## orthorhombic MgZn$_{2}$Te$_{3}$ (Imm2)
mBJ results
CBM effective mass: 0.20 m0

## rhombohedral TiSiC$_{2}$ (R3m), lattice parameters set to ZrSiC$_{2}$ values
PBEsol results
remark: doubtful
CBM effective mass: 0.81 m0

## layered perovskite Sr$_{2}$MoO$_{4}$ (I4/mmm), uniaxial strain ε = +2.4% along [110]
PET-MAD-S 1.6 (machine-learned potential) results
volume: 14.1 Å³ per atom

## In (Pm-3m), at 1 GPa
PET-OMAD-S (machine-learned potential) results
C$_{11}$: 96.15 GPa
C$_{12}$: 17.31 GPa
C$_{44}$: -11.58 GPa

## fcc Cu
PBE results
C$_{44}$: 78.63 GPa
Hill-averaged Poisson ratio: 0.338
polycrystalline longitudinal sound velocity: 4.845 km s⁻¹
shear sound speed (polycrystalline): 2.398 km s⁻¹
Debye temperature derived from elastic moduli: 350.0 K
experimental value: C44 = 75.5 GPa (fcc, single crystal, 298 K), Poisson's ratio = 0.35 (298 K), longitudinal speed of sound = 4.76 km/s (polycrystal, 295 K), transverse speed of sound = 2270 m/s (298 K, rolled), Debye temperature = 315 K (fcc)

## monoclinic Ni$_{3}$Cd$_{3}$Se$_{4}$ (Pm), lattice parameters set to Ni$_{3}$Cd$_{3}$Te$_{4}$ values
LDA results
DOS near E$_{F}$ (about ±0.2 eV): 0.608 states/eV per atom

## hexagonal PdSb (P6$_{3}$/mmc), initial structure: wurtzite
r2SCAN results
ρ: 7.698 g/cm³
average nearest-neighbor distance ⟨d$_{NN}$⟩: 2.644 angstrom
unit-cell parameter a: 4.580 angstrom
c-axis length: 5.419 angstrom
shortest Pd nearest-neighbor distance: 2.644 angstrom
experimental value: PdSb (sudburyite, P63/mmc): density = 9.41 g/cm³ (X-ray density)

## 9R-ZnS (R3m)
MACE-MPA-0 (machine-learned potential) results
shear modulus (VRH average): 30.80 GPa
VRH Young's modulus: 80.46 GPa
C$_{11}$: 115.1 GPa
C$_{12}$: 54.63 GPa
C$_{13}$: 38.14 GPa
C$_{33}$: 130.8 GPa
experimental value: ZnS (cubic, F-43m): shear modulus = 33 GPa (polycrystal, 293 K); ZnS (phase not stated): Young's modulus = 75 GPa (single crystal)

## monoclinic Ga$_{6}$SbBi$_{5}$ (Cm), uniaxial strain ε = -4.5% along [010]
r2SCAN results
DOS near E$_{F}$ (about ±0.4 eV): 0.067 states/eV per atom

## antifluorite Mg$_{2}$Sn
MACE-MPA-0 (machine-learned potential) results
remark: without LO-TO splitting
highest phonon wavenumber at q = 0 (without LO–TO splitting): 199 cm^-1
experimental value: highest zone-centre phonon = 221 cm⁻¹ (antifluorite, ceramic, 300 K, Raman spectroscopy)

## tetragonal Pb$_{2}$HfSnO$_{6}$ (I4mm)
HSE06@PBE results
theoretical band gap: 3.51 eV

## monoclinic CaCdBr$_{4}$ (C2/m), lattice parameters set to CaCdCl$_{4}$ values
PBEsol+D3 results
bulk modulus B$_{0}$: 66 GPa

## monoclinic PbSiCl$_{6}$ (C2), uniaxial strain ε = +1.2% along [100]
HSE06@PBE results
theoretical band gap: 4.59 eV

## trigonal NbMo$_{3}$S$_{4}$Se$_{4}$ (P3m1), under biaxial strain of +1.5% in the (0001) plane
GFN1-xTB (tight binding) results
remark: doubtful: it relaxed to a cell whose proportions differ from the given one's by over 8%
DOS near E$_{F}$ (about ±0.4 eV): 0.293 states/eV per atom
energy relative to the unstrained structure: 4.096 meV/atom
average in-plane stress (tensile positive): 2.219 GPa

## orthorhombic InPbI$_{3}$ (Cmcm)
HSE06 results
theoretical direct gap E$_{g}$,dir: 2.315 eV

## WS2, sheet, +3% uniaxial strain along a shortest lattice vector
PBE0@PBE results
CBM depth below vacuum: 3.56 eV

## rhombohedral MgZnGe$_{2}$O$_{6}$ (R3), under biaxial strain of +4.5% in the (0001) plane
PBEsol results
unit-cell parameter a: 5.193 angstrom
c-axis length: 13.45 angstrom
ρ: 5.248 g/cm³
average nearest-neighbor distance ⟨d$_{NN}$⟩: 1.952 angstrom
shortest bond length from Zn to its first coordination sphere: 2.028 angstrom
distance from zinc to the furthest atom in its first coordination sphere: 2.028 angstrom

## trigonal ZrMo$_{3}$N$_{4}$ (P$\bar{3}$m1), 3 GPa
r2SCAN results
unit-cell parameter a: 2.891 angstrom
c-axis length: 11.49 angstrom
ρ: 8.691 g/cm³
average nearest-neighbor distance ⟨d$_{NN}$⟩: 2.178 angstrom
shortest bond length from Mo to its first coordination sphere: 2.155 angstrom
distance from molybdenum to the furthest atom in its first coordination sphere: 2.192 angstrom

## Ga$_{2}$Sb$_{4}$Te$_{9}$, ultrathin sheet
RPBE results
theoretical band gap: 0.25 eV

## trigonal CdZrCSe (P3m1)
PBEsol results
wavenumber of the lowest-lying optical phonon at the Brillouin zone centre (negative if imaginary): 74.37 cm^-1

## 14H-SiC, under biaxial strain of -1.2% in the (0001) plane
PET-MAD-S 1.6 (machine-learned potential) results
volume: 10.1 Å³ per atom
experimental value: unstrained SiC (P3m1): volume = 10.35 Å³/atom (diffraction)

## orthorhombic Na$_{2}$TeO$_{4}$ (Fddd)
PBE results
ρ: 3.474 g/cm³
average nearest-neighbor distance ⟨d$_{NN}$⟩: 1.991 angstrom
unit-cell parameter a: 6.483 angstrom
lattice parameter b: 10.82 angstrom
c-axis length: 12.95 angstrom
average Te-site bond length (4 nearest neighbors): 1.848 angstrom
experimental value: Na2TeO4 (orthorhombic, Pbcn): density = 4.28 g/cm³ (measured density)

## orthorhombic Sn$_{2}$Si$_{3}$Ge$_{5}$ (Imm2), +3% [010] uniaxial strain, lateral dimensions fixed
GFN1-xTB (tight binding) results
energy relative to the unstrained structure: 8.181 meV/atom
tension-positive uniaxial stress: 3.440 GPa

## BeCd4Zn3Te8 (Pm), +1% biaxial strain in the (100) plane
PBE0@PBE results
theoretical direct gap E$_{g}$,dir: 2.624 eV